Simulation summary

Compound, Symmetry, System, Method, Remark, Result, expt.
SiC2N4, No. 224, -, PBE, -, mean atomic volume 21.3 Å^3/atom, -
Sn4Ni3Co3TeS3, No. 8, -, PBEsol, -, mean atomic volume 16.0 Å^3/atom, -
moganite (SiO2), C2/c, -, SevenNet-0+D3(BJ) (machine-learned potential), -, mean atomic volume 12.6 Å^3/atom, "volume 12.67 Å³/atom (298 K, diffraction)"
Cd3Au2Ni3, No. 47, "neutral gold-site vacancy (next to 4 Cd and 8 Ni), simulation box of 32 atoms", PBE, -, DOS near EF (about ±0.4 eV) 0.653 states/eV per atom, -
AlCuTi2, No. 65, -, PBE, -, DOS near EF (about ±0.4 eV) 0.960 states/eV per atom, -
SnNbS4, No. 10, -, r²SCAN+D3(BJ)-ATM, -, DOS near EF (about ±0.2 eV) 0.443 states/eV per atom, -
ScBC, -, "(11-20) film, about 7 Å thick, with Y for the outermost Sc", PBEsol, -, DOS near EF (about ±0.2 eV) 0.367 states/eV per atom, -
Cu2SrO3, No. 65, -, WC, -, DOS near EF (about ±0.2 eV) 0.304 states/eV per atom, -
ZrWC2, P-6m2, -, r2SCAN, -, mean atomic volume 11.4 Å^3/atom, -
Mg4AsBr3Cl2, No. 189, -, r2SCAN, -, ρ 3.035 g/cm^3; mean nearest-neighbour (NN) spacing 2.562 angstrom; lattice parameter along the a axis 7.494 angstrom; lattice constant c 5.431 angstrom; average bond length from Cl to its 3 closest atoms 2.487 angstrom; average bond length from Br to its 3 closest atoms 2.702 angstrom, -
ordered Ta0.25Nb0.75Ru, -, "(010)-oriented slab, ≈12-Å-thick layer with the outermost Nb substituted by V, indices in the ordered crystal's lattice basis", r2SCAN, -, DOS near EF (about ±0.2 eV) 0.800 states/eV per atom, -
Cd4S3Se, P3m1, -, AM05, -, computed band gap 0.88 eV, -
MgZn2O3, Cm, "neutral Mg vacancy (site 1 of 2), 36-atom cell, from the pure elements", PBEsol, -, defect formation energy 8.24 eV, -
ordered Hg0.5Zn0.5Se, No. 156, -, PW91, doubtful: it includes the strain energy of another functional's geometry, formation energy -0.44 eV per atom, -
ordered Al0.75Ga0.25N, No. 221, "gallium-site zinc, 1-in-4 replacement", PBEsol, -, lattice parameter along the a axis 4.098 angstrom; ⟨d⟩ from the doped site to its 6 NNs 2.082 angstrom; relative change in mean atomic volume 0.199 %, -
α-CrSr2O4, No. 139, -, PBE, -, magnetic moment per atom 0.29 μB/atom, -